Simulation summary

| Formula | Symmetry | System | measured | Method | Remark | Atomic volume [Å³ per atom] |
|---|---|---|---|---|---|---|
| CuNiTe2 | R-3m | - | - | PET-OMat-S (machine-learned potential) | - | 20 |
| In3Ga2As2Sb3 | R3m | - | - | PET-OMAD-S (machine-learned potential) | - | 30 |
| rorisite (CaFCl) | P4/nmm | - | volume = 17.23 Å³/atom (diffraction) | PET-MAD-S 1.6+D3(BJ) (machine-learned potential) | - | 17 |
| Cu5NiO8 | R-3m | - | - | MACE-MPA-0 (machine-learned potential) | - | 10 |
| Cs2LiCrF6 | P-3m1 | - | - | PBE+U | - | 18 |
| ordered Ga0.5Al0.5N | P4/mmm | - | - | SevenNet-0 (machine-learned potential) | - | 9 |
| inverse perovskite Ti3AlN | - | (001) in-plane biaxial strain of +0.75% | - | r2SCAN | - | 14 |
| ferroelectric NaNO2 | - | uniaxially strained by -1.6% along [001] | unstrained NaNO2 (Imm2): volume = 13.00 Å³/atom (30 K, diffraction) | MACE-MPA-0+D3(BJ) (machine-learned potential) | - | 13 |
| InGaPAs | P-4m2 | (110) in-plane biaxial strain of -3.6% | - | PBE | - | 24 |
| OsRuB4 | Pmm2 | (001) in-plane biaxial strain of -1% | - | PBEsol | - | 9 |
| ordered Hf0.5Zr0.5N | P4/mmm | - | - | PBE | - | 12 |
| zinc blende GaN | - | - | GaN (P63mc): volume = 11.52 Å³/atom (diffraction) | LDA | - | 11 |
| KNaSe | Pnma | - | volume = 28.00 Å³/atom (diffraction) | PBEsol | - | 27 |
| In2B3As5 | Imm2 | - | - | PBE+D3 | - | 19 |
| CsFe2Se3 | Cmcm | - | - | PET-OMat-S (machine-learned potential) | not the ground state | 29 |
| high-temperature V3O5 | C2/c | (001) in-plane biaxial strain of -3% | unstrained V3O5 (C2/c): volume = 10.17 Å³/atom (diffraction) | CHGNet 0.3.0 (machine-learned potential) | - | 11 |